(110)-oriented rutile GeO₂ surface, 6.3 Å film; DFT-PBE; electron affinity 6.28 eV
luzonite-type InGa₃P₄ (P-43m); DFT-PBEsol; volume 21.3 Å^3/atom
MoW3S4Se4, sheet; DFT-PBEsol (remark: doubtful); electron affinity 4.13 eV
triclinic InGa₂AlSb₄ (P1); DFT-r2SCAN; unit-cell edge length a 4.422 Å; b 7.654 Å; cell length c 7.662 Å
trigonal Zr₃CN₂ (P-3m1), neutral Zr vacancy (V_{Zr}) (next to 3 C and 3 N), 24-atom cell; DFT-PBE; mean density of states in a window of roughly ±0.4 eV centred on EF 0.183 states/eV per atom
iridarsenite (IrAs₂), (010) slab, 12.2 Å film; DFT-PBEsol; surface formation energy 1.61 J m-2
Ir3Ge7-type Mo₃Sb₇, Pb at the Sb position (Pb_{Sb}) (7-fold site), 1 in 28; DFT-r2SCAN (remark: doubtful: it includes the strain energy of another functional's geometry); ΔE_sub 1.00 eV
spinel Na₂MoO₄, Ta at the Mo position (Ta_{Mo}), 1 in 8; DFT-r2SCAN; ΔE_sub 0.59 eV
Cs4BrCl3 (Im-3m); DFT-PBEsol; harmonic average of the effective mass of holes over crystal directions 1.082 m0; G_Hill 10.54 GPa; polycrystalline Young's modulus (Hill) 26.42 GPa; highest Γ-point phonon frequency of the simulation cell 106.5 cm-1; mixing energy relative to CsBr and CsCl in the Pm-3m structure 6.172 meV per atom; Poisson's ratio νH in the Hill approximation 0.253
(001)-oriented K2NiF4-type Sr₂CrO₄ surface, 6.3 Å film; SevenNet-l3i5 (machine-learned potential); surface formation energy 0.52 J m-2
zinc-blende BP (F-43m); HSE06@PBE; calculated VBM–CBM gap 1.98 eV [experimental value: band gap 2.0 eV (300 K)]
(11-20)-oriented hexagonal Hg surface (P6/mmm), 11.2 Å film; DFT-PBEsol (remark: doubtful: it includes the strain energy of another functional's geometry); surface formation energy 0.40 J m-2
orthorhombic TiCrH (Amm2); DFT-PBE; S-wave velocity of the polycrystalline material 3.524 km s⁻¹; Debye temperature (elastic) 543.3 K
(10-10)-oriented trigonal Al₆As₅P surface (P31m), 12.1 Å film; r2SCAN+D3(BJ)-ATM; surface formation energy 0.91 J m-2
HfSn2S4Se2, neutral Se vacancy (next to 3 Sn) in a sheet, 27-atom cell; vdW-DF-cx (remark: doubtful); electron affinity 5.51 eV
cubic Sc₃InN₄ (Pm-3m); DFT-r2SCAN; G_Hill 144.1 GPa; polycrystalline Young's modulus (Hill) 350.6 GPa; mixing energy relative to InN and ScN in the Fm-3m structure 45.46 meV per atom; Poisson's ratio νH in the Hill approximation 0.216; longitudinal wave speed cL in a polycrystal 8.605 km s⁻¹; S-wave velocity of the polycrystalline material 5.178 km s⁻¹
(11-20)-oriented layered LiNbO₂ surface, 7.2 Å film; DFT-PBE; ionization energy 3.04 eV
AlSi2 (R-3m); DFT-r2SCAN; volume 17.4 Å^3/atom
(010)-oriented orthorhombic MoP₂ surface (Cmc2₁), 11.1 Å film; DFT-PBE; E_vac − EF 4.92 eV
(10-10)-oriented trigonal Mg₂Pb surface (P-3m1), 11.7 Å film; DFT-r2SCAN; surface formation energy 0.53 J m-2
lautite (CuAsS); SevenNet-l3i5 (machine-learned potential); formation enthalpy -0.18 eV per atom [experimental value: formation enthalpy -64.11 kJ/mol (298 K, EMF with Cu+ solid electrolyte)]
stetindite (CeSiO₄); DFT-PBE; average electronic part of the relative permittivity 6.026
hexagonal NbMoN₂ (P6₃/mmc), Hf at the Nb position (Hf_{Nb}), 1 in 8; PET-MAD-S 1.6 (machine-learned potential); ΔE_sub -0.87 eV
(001)-oriented B1 YN surface, 22.1 Å film; DFT-PBE; electron affinity 3.07 eV